1T-palladium diselenide was studied in r2SCAN meta-GGA, where its mean atomic volume equals 21 Å³ per atom. As measured, PdSe2 (Pbca) has a volume of 21.20 Å³/atom (diffraction).
Within GGA-PBEsol, CsScCdBr₆ in P312, trigonal is found to have a mean atomic volume of 38 Å³ per atom.
Within SCAN, Ti₂Rh in I4/mmm, tetragonal is found to have a mean atomic volume of 15 Å³ per atom.
Within HSE06+D3(BJ), TiMoSSe₃ in P3m1, trigonal is found to have a mean atomic volume of 19 Å³ per atom.